First-principles data

In the lab, AlAs (F-43m) shows a shear modulus of 42.4 GPa, a Young's modulus of 116 GPa, a C11 of 119.9 GPa (zincblende), a C12 of 57 GPa and a C44 of 57.2 GPa (zinc blende, 300 K). We ran optB88-vdW on AlAs and found that its shear modulus (VRH average) is 41.74 GPa, its VRH Young's modulus is 103.7 GPa, its C11 is 105.5 GPa, its C12 is 47.87 GPa and its C44 is 53.50 GPa.
Experiment gives InAs (F-43m) a Young's modulus of 74 GPa. Experiment gives InAs (zincblende, F-43m) a shear modulus of 31.4 GPa (isotropic polycrystal average). We ran DFT (LDA) on wurtzite InAs (P63mc) (remark: doubtful) and found that its shear modulus (VRH average) is 25.73 GPa, its VRH Young's modulus is 67.46 GPa, its C11 is 95.60 GPa, its C12 is 48.15 GPa, its C13 is 32.82 GPa and its C33 is 116.1 GPa.
As measured, SiO2 (stishovite (rutile structure), P42/mnm) at ambient pressure has a C12 of 211 GPa (298 K) and a C13 of 203 GPa (298 K). As measured, SiO2 (stishovite, P42/mnm) at ambient pressure has a shear modulus of 220 GPa (298 K, Voigt-Reuss-Hill average), a Young's modulus of 536.2 GPa and a C11 of 466 GPa (Brillouin scattering). When stishovite (SiO2) (No. 136) (P = 5 GPa) is calculated with DFT-PBEsol, the shear modulus (VRH average) is 218.0 GPa, the VRH Young's modulus is 532.5 GPa, the C11 is 452.6 GPa, the C12 is 236.0 GPa and the C13 is 197.9 GPa.
In the lab, LiBr (Fm-3m) shows a Poisson's ratio of 0.256 (298 K, isotropic value quoted from compiled elastic data) and a longitudinal speed of sound of 3.62 km/s (298 K). In the lab, LiBr (NaCl structure, Fm-3m) shows a Young's modulus of 37.67 GPa (polycrystal, 298 K, Voigt-Reuss-Hill average of single-crystal constants, from single-crystal elastic constants) and a transverse speed of sound of 2.072 km/s (polycrystal, derived from elastic constants and density, VRH average). In the lab, LiBr (rock salt, Fm-3m) shows a shear modulus of 15.06 GPa (295 K, Hill average of single-crystal elastic constants, ultrasonic pulse). We ran PET-OMAD-S+D3(BJ) (machine-learned potential) on zinc blende LiBr and found that its shear modulus (VRH average) is 5.84 GPa, its VRH Young's modulus is 16.17 GPa, its ΔE relative to the B1 phase is 58.43 meV per atom, its Hill-averaged Poisson ratio is 0.384, its longitudinal sound velocity vl (polycrystalline) is 3.157 km/s and its aggregate shear-wave velocity VS is 1.369 km/s.
Experiment gives Ag (Fm-3m) a shear modulus of 28 GPa (single crystal), a Young's modulus of 82.7 GPa (293 K, isotropic aggregate), a C11 of 123 GPa, a C12 of 93.4 GPa (fcc, 298 K) and a C44 of 43.7 GPa (single crystal, 293 K, isothermal). We ran GFN1-xTB (tight binding) on Ag (Fm-3m) and found that its shear modulus (VRH average) is 23.81 GPa, its VRH Young's modulus is 66.72 GPa, its C11 is 132.3 GPa, its C12 is 102.3 GPa and its C44 is 32.46 GPa.
We ran PET-MAD-S 1.6 (machine-learned potential) on tetragonal AlIn5As6 (No. 115) and found that its shear modulus (VRH average) is 26.57 GPa, its VRH Young's modulus is 69.12 GPa, its C11 is 98.54 GPa, its C12 is 27.54 GPa, its C13 is 46.66 GPa and its C33 is 80.85 GPa.
When tetragonal AlAsO4 (No. 82) is calculated with DFT-PBE, the shear modulus (VRH average) is 18.80 GPa, the VRH Young's modulus is 44.58 GPa, the C11 is 56.87 GPa, the C12 is -9.63 GPa and the C13 is 18.70 GPa.
We ran PET-OMAD-S (machine-learned potential) on Ru4GeSi3 (R3) and found that its shear modulus (VRH average) is 86.11 GPa, its VRH Young's modulus is 224.3 GPa, its C11 is 322.8 GPa, its C12 is 134.4 GPa, its C13 is 113.9 GPa and its C33 is 333.5 GPa.
We ran PET-OMAD-S (machine-learned potential) on trigonal ZnCdMgTe3 (No. 156) and found that its shear modulus (VRH average) is 14.97 GPa, its VRH Young's modulus is 39.92 GPa, its C11 is 63.08 GPa, its C12 is 29.98 GPa, its C13 is 25.76 GPa and its C33 is 70.70 GPa.
When tetragonal CoRuNbTi (No. 99) is calculated with PET-OMat-S (machine-learned potential), the shear modulus (VRH average) is 72.71 GPa, the VRH Young's modulus is 193.0 GPa, the C11 is 279.9 GPa, the C12 is 114.3 GPa, the C13 is 153.3 GPa and the C33 is 276.5 GPa.
We ran PBE+D3(BJ) on monoclinic InTe (No. 12) and found that its shear modulus (VRH average) is 16.62 GPa, its VRH Young's modulus is 42.19 GPa, its total-energy difference E − E_R3m is -2.20 meV per atom and its Hill-averaged Poisson ratio is 0.269.
We ran DFT-PBE on trigonal InLiTe2 (No. 156) (remark: doubtful) and found that its shear modulus (VRH average) is 8.63 GPa, its VRH Young's modulus is 22.99 GPa, its C11 is 41.08 GPa, its C12 is 24.99 GPa, its C13 is 11.25 GPa and its C33 is 33.91 GPa.
We ran SevenNet-0 (machine-learned potential) on CaNb2O6 (Fm-3m) and found that its shear modulus (VRH average) is 91.56 GPa, its VRH Young's modulus is 236.2 GPa, its C11 is 413.2 GPa, its C12 is 74.46 GPa, its C44 is 59.10 GPa and its Hill-averaged Poisson ratio is 0.290.
When tetragonal Ag4Rh (No. 87) is calculated with SevenNet-0 (machine-learned potential), the shear modulus (VRH average) is 21.82 GPa, the VRH Young's modulus is 61.15 GPa, the C11 is 129.3 GPa, the C12 is 86.24 GPa, the C13 is 95.66 GPa and the C33 is 114.1 GPa.
When trigonal ordered CdS0.75Te0.25 (No. 156) is calculated with DFT-r2SCAN, the shear modulus (VRH average) is 16.03 GPa, the VRH Young's modulus is 43.79 GPa, the C11 is 77.57 GPa, the C12 is 45.57 GPa and the C13 is 38.98 GPa.
We ran MACE-MPA-0 (machine-learned potential) on monoclinic SnMnN2 (No. 12) and found that its shear modulus (VRH average) is 39.53 GPa, its VRH Young's modulus is 107.1 GPa, its Hill-averaged Poisson ratio is 0.355, its longitudinal sound velocity vl (polycrystalline) is 5.024 km/s, its aggregate shear-wave velocity VS is 2.382 km/s and its θD^el is 348.3 K.